DFT results

With DD-RSH-CAM, as a correction to r²SCAN+rVV10, we obtain for the (100) surface of InGaTe2 (space group C2/c) a depth of the valence band maximum below the vacuum level from DD-RSH-CAM of 4.92 eV and an electron affinity χ calculated with DD-RSH-CAM of 3.77 eV.
With DD-RSH-CAM, as a correction to r²SCAN+rVV10, we obtain for the (10-14) surface of BaHf(BO3)2 (space group R-3) (remark: about 0.7 eV less on a face of like energy) a depth of the valence band maximum below the vacuum level from DD-RSH-CAM of 8.83 eV and an electron affinity χ calculated with DD-RSH-CAM of 0.11 eV.
Calculations on the (10-10) surface of wurtzite CdS (space group P63mc) with DD-RSH-CAM, as a correction to r²SCAN+rVV10 yield a depth of the valence band maximum below the vacuum level from DD-RSH-CAM of 7.12 eV and an electron affinity χ calculated with DD-RSH-CAM of 4.29 eV. Experiment gives CdS (P63mc) an ionisation energy of 7.26 eV (photoemission) and an electron affinity of 4.5 eV (approximate value).
Calculations on CsBe2ScAl6V2O18(0001) surface (space group No. 166) with DD-RSH-CAM, as a correction to r²SCAN yield a depth of the valence band maximum below the vacuum level from DD-RSH-CAM of 8.18 eV and an electron affinity χ calculated with DD-RSH-CAM of 1.43 eV.
Calculations on Cs2LiCuTe2(010) surface (space group No. 49) with DD-RSH-CAM, as a correction to r²SCAN+rVV10 yield a depth of the valence band maximum below the vacuum level from DD-RSH-CAM of 2.38 eV and an electron affinity χ calculated with DD-RSH-CAM of -0.24 eV.